Simulation summary

- In4AlGa3N8 (Pm): DFT-PBEsol calculated band gap 0.41 eV
- NbTe4 (P4/mcc): PBE0 calculated band gap 0.00 eV [measured: band gap = 0 eV (metallic, no gap)]
- NbP (P-6m2): MS2 calculated band gap 0.00 eV [measured: NbP (I41md): band gap = 0 eV (a metal, no gap)]
- β-Co (111), 12.0 Å thick layer: DFT-PBEsol calculated band gap 0.00 eV [measured: bulk Co (A1, Fm-3m): band gap = 0 eV (metallic, no gap)]
- WTiO4 (Pmma): WC calculated band gap 0.00 eV
- Mo2TeS3 (Cm), sheet, 2-layer stack: vdW-DF calculated band gap 0.51 eV
- Bi2O2Se (101) (I4/mmm), 11.1 Å thick layer: DFT-PBEsol calculated band gap 1.33 eV
- MgCdSSe (11-20) (P3m1), 12.5 Å thick layer: DFT-r2SCAN calculated band gap 2.64 eV
- rock-salt RbF (Fm-3m), (001) surface, 16.8 Å film: HSE06@PBE calculated band gap 6.81 eV [measured: bulk RbF (cubic NaCl, Fm-3m): band gap = 10.0 eV]
- InGaSe2 (Cm), sheet, 2 layers: HSE06@PBE calculated band gap 1.85 eV
- Mo3TlTe3 (P63/m): DFT-HSE06 calculated band gap 0.00 eV
- BaSr (010) (Cmmm), 10.1 Å thick layer: DFT-PBEsol calculated band gap 0.00 eV